First-principles data

The (001) surface of GeSiO4 (P21) (7.1 Å film) was studied in PBE, where its EA equals 5.35 eV.
Within SCAN, the (10-10) surface of wurtzite AlSb (P63mc) (15.1 Å film) is found to have an EA of 3.85 eV. Experimentally, AlSb (zincblende, F-43m) has an electron affinity of 3.6 eV (300 K).
Within PBE0@PBE, a (0001)-oriented film of SiO2 (approximately 7 Å thick, with Se on the outermost O sites) is found to have an EA of 3.31 eV.
A (1 1 0)-oriented surface of InSb (indium antimonide) (film thickness 4.7 Å) was studied in revPBE, where its EA equals 3.62 eV. Measurements on the (110) surface of InSb (F-43m) find an electron affinity of 4.59 eV (single crystal, (110) face, photoelectric threshold minus gap).
Within AM05, a (10-10)-oriented surface of CrF3 (chromium fluoride) (R-3c) (film thickness 7.1 Å) is found to have an EA of 5.86 eV.
A two-dimensional structure of SbOBr (P4/nmm) (2 monolayers) was studied in HSE06, where its EA equals 4.86 eV.
Within rev-vdW-DF2, a sheet of MnBi2S4 (R-3m) (1 layer) is found to have an EA of 4.86 eV.
Within rev-vdW-DF2, a sheet of HSnPO3 (Cc) (1 layer) is found to have an EA of 2.27 eV.
fluorite-type SrF2(1 1 1) (film thickness 6.8 Å) was studied in PBEsol+D3(BJ), where its EA equals 1.42 eV.
The (110) surface of zinc-blende ZnSe (F-43m) (10.0 Å film) was studied in PBEsol, where its EA equals 3.88 eV. When it is measured, the electron affinity is 4.12 eV ((110) face, photoemission ionisation energy minus band gap).
Zn2SSe(11-20) (R3m) (film thickness 5.8 Å) was studied in LDA, where its EA equals 3.79 eV.
Within AM05, GaAl4P4As(11-20) (R3m) (film thickness 7.8 Å) is found to have an EA of 4.08 eV.
Within r2SCAN+D4, a two-dimensional structure of BiSb3Se3Te3 (remark: doubtful) is found to have an EA of 4.19 eV.
Within LDA, Ga2AlAs2Sb(11-20) (P3m1) (film thickness 10.3 Å) is found to have an EA of 4.45 eV.
Within r2SCAN, a (0 1 0)-oriented surface of In4AlSb5 (indium aluminum antimonide) (Cm) (film thickness 4.6 Å) is found to have an EA of 3.68 eV.
Within PW91, a (1 1 0)-oriented surface of CdZnTe2 (cadmium zinc telluride) (I-42d) (film thickness 6.7 Å) is found to have an EA of 3.63 eV.
A (1 0 0)-oriented surface of LiBaGaP2 (lithium barium gallium phosphide) (I-4m2) (film thickness 7.9 Å) was studied in PBE+D3, where its EA equals 3.83 eV.
Within rev-vdW-DF2, a sheet of H4CdZnO4 (P2/m) (2 layers) is found to have an EA of 2.30 eV.
Within PBE, In2PSb(11-20) (R3m) (film thickness 4.4 Å) is found to have an EA of 3.33 eV.
Within r2SCAN, a two-dimensional structure of Sn2Pt2Se7S (remark: doubtful) is found to have an EA of 4.75 eV.
A (11-20)-oriented film of InGaPAs (ca. 8 Å thick, in the ordered crystal's own setting, outermost As sites occupied by Sb) was studied in PBEsol, where its EA equals 3.78 eV.
Within rVV10, a two-dimensional structure of Sn2Pt2S3Se5 (Pm) (layer number N = 1) (remark: doubtful) is found to have an EA of 4.68 eV.
Within PBEsol, the (0001) surface of A-type Y2O3 (P-3m1) (5.8 Å film) is found to have an EA of 2.49 eV. Measurements on Y2O3 (Ia-3) find an electron affinity of 1.84 eV.
Within PBE, Ge3SSeTe(0 1 0) (Cm) (film thickness 4.0 Å) is found to have an EA of 4.08 eV.